First-principles data

1. TaIrAl in P-62m, hexagonal: DFT-r2SCAN formation energy -0.72 eV per atom
2. Sc2HfIr2 in P-3m1, trigonal: r2SCAN+SOC (remark: doubtful: it includes the strain energy of another functional's geometry) formation energy -0.95 eV per atom
3. Sr4CaBi2O2 in P4/mmm, tetragonal: DFT-r2SCAN formation energy -1.98 eV per atom
4. tetragonal YOCl in P4/nmm: DFT-PBEsol formation energy -3.21 eV per atom [experiment: formation enthalpy -1005 kJ/mol (powder, 298 K, solution calorimetry in 4 N HCl)]
5. rhombohedral sodium niobate in R3c, rhombohedral: DFT-PBEsol formation energy -2.56 eV per atom [experiment: NaNbO3 (Pbcm): formation enthalpy -1315.9 kJ/mol (298 K)]
6. TiAg2Al in P4/mmm, tetragonal: r2SCAN+rVV10 (remark: doubtful: it includes the strain energy of another functional's geometry) formation energy -0.03 eV per atom
7. AgInTeS in I2_12_12_1, orthorhombic: DFT-PBEsol formation energy -0.30 eV per atom
8. Sr2As in I4/mmm, tetragonal: BEEF-vdW (remark: doubtful: it includes the strain energy of another functional's geometry) formation energy -0.88 eV per atom